Computed values

Q: What does PBEsol give for InGaO3 II (pressurized to 9 GPa) (remark: without LO-TO splitting)?
A: The top zone-centre optical mode is 696 cm-1.

Q: What does SCAN give for tetragonal HfTaCN in No. 123?
A: The electronic density of states near the Fermi level (within about 0.2 eV) is 0.305 states/eV per atom and the avg. Fermi velocity vF is 9.378 10⁵ m/s.

Task: estimate the AM05 result for WGe in P-6m2.
Answer: mean atomic volume 15.6 Å^3/atom

Task: estimate the PBEsol result for trigonal TiNbCN in No. 156.
Answer: intrinsic resistivity at 300 K 70.7 μΩ cm

Task: estimate the PBEsol result for tetragonal nickel cobalt silicide NiCoSi2 in No. 123.
Answer: crystallographic density Dx 6.770 g/cm3, avg. NN distance rNN 2.393 angstrom, a 2.773 angstrom, lattice constant c 5.544 angstrom and mean Ni-site bond distance (CN = 14) 2.570 angstrom

Q: What does PBE give for zinc-blende boron phosphide (pressurized to 20 GPa)?
A: The calculated Eg is 1.09 eV.
As measured, BP (F-43m) at ambient pressure has a band gap of 2.1 eV.

Q: What does LDA give for tetragonal BAl2P2As in No. 119?
A: The lowest optical phonon frequency at Γ (imaginary shown as negative) is 94.62 cm-1.

Task: estimate the PBEsol result for Sc4Bi3Sb in Pm-3m (remark: doubtful: the k-mesh, or the interpolation on it, may be too coarse).
Answer: linear CTE α_avg (300 K) 11.96 ppm/K and macroscopic Grüneisen parameter at 300 K 1.544

Task: estimate the r2SCAN result for trigonal Hf2ZrCN2 in No. 164.
Answer: (ρλ)_ab 8.573 10⁻¹⁶ Ω m², ρ0λ along c 9.689 10⁻¹⁶ Ω m², Poisson's ratio (Voigt–Reuss–Hill average) 0.217, isotropic aggregate VP 6.734 km s⁻¹, vt (polycrystal) 4.046 km s⁻¹ and Debye temperature (elastic) 581.0 K

Task: estimate the LDA result for Be2TeS in P-4m2.
Answer: mean atomic volume 17.4 Å^3/atom

Task: estimate the PBEsol result for rhombohedral indium gallium nitride InGaN2 in No. 166 (uniaxial strain ε = +2% along [0001]).
Answer: average lateral strain -0.394 %

Task: estimate the PBE0@PBE result for wurtzite zinc(II) selenide.
Answer: calculated Eg 3.21 eV
As measured, it has a band gap of 2.83 eV (wurtzite, 300 K, direct).

Task: estimate the PET-OMat-S (machine-learned potential) result for 3C-SiC in F-43m.
Answer: mean atomic volume 10.5 Å^3/atom
As measured, it has a volume of 10.35 Å³/atom (diffraction).

Task: estimate the PET-MAD-S 1.6 (machine-learned potential) result for clausthalite (lead(II) selenide).
Answer: mean atomic volume 29.6 Å^3/atom
As measured, PbSe (Fm-3m) has a volume of 28.67 Å³/atom (298 K, diffraction).

Task: estimate the PBE result for L12 NbRh3 (lattice parameters set to HfRh3 values).
Answer: calculated Eg 0.00 eV

Task: estimate the PET-OMat-S (machine-learned potential) result for trigonal yttrium aluminum nitride YAlN2 in No. 156.
Answer: G_Hill 40.99 GPa, Hill Young's modulus EH 111.2 GPa, elastic stiffness coefficient c11 181.8 GPa, elastic stiffness coefficient c12 94.16 GPa, elastic stiffness coefficient c13 103.6 GPa and elastic stiffness coefficient c33 197.7 GPa

Task: estimate the PBEsol result for antifluorite sodium selenide.
Answer: lowest optical phonon frequency at Γ (imaginary shown as negative) 160.7 cm-1

Task: estimate the MACE-MPA-0 (machine-learned potential) result for tetragonal ZrTaCN in No. 123.
Answer: elastic stiffness coefficient c44 123.4 GPa, Poisson's ratio (Voigt–Reuss–Hill average) 0.280, isotropic aggregate VP 6.983 km s⁻¹, vt (polycrystal) 3.858 km s⁻¹ and Debye temperature (elastic) 562.6 K

Task: estimate the r2SCAN result for trigonal Pd2AuCuSn intermetallic in No. 156.
Answer: crystallographic density Dx 11.01 g/cm3, avg. NN distance rNN 2.619 angstrom, a 4.380 angstrom, lattice constant c 5.376 angstrom and mean Cu-site bond distance (CN = 8) 2.805 angstrom

Task: estimate the PBE result for CdZnO2 in P3m1.
Answer: mean atomic volume 14.5 Å^3/atom

Q: What does LDA give for beta-strontium bromide?
A: The mean atomic volume is 31.0 Å^3/atom.
In the lab, SrBr2 (P4/n) shows a volume of 32.08 Å³/atom (diffraction).

Q: What does PET-OMAD-S (machine-learned potential) give for wurtzite CdO in P63mc?
A: The mean atomic volume is 16.2 Å^3/atom.
When CdO (Fm-3m) is measured, the volume is 12.94 Å³/atom (diffraction).

Task: estimate the LDA result for rock-salt scandium mononitride in No. 225.
Answer: electronic density of states near the Fermi level (within about 0.4 eV) 0.043 states/eV per atom, G_Hill 175.7 GPa, Hill Young's modulus EH 419.7 GPa, elastic stiffness coefficient c11 466.4 GPa, elastic stiffness coefficient c12 110.2 GPa and elastic stiffness coefficient c44 174.0 GPa

Q: What does PET-MAD-S 1.6 (machine-learned potential) give for TaVC in P3m1?
A: The bulk modulus B0 is 223 GPa.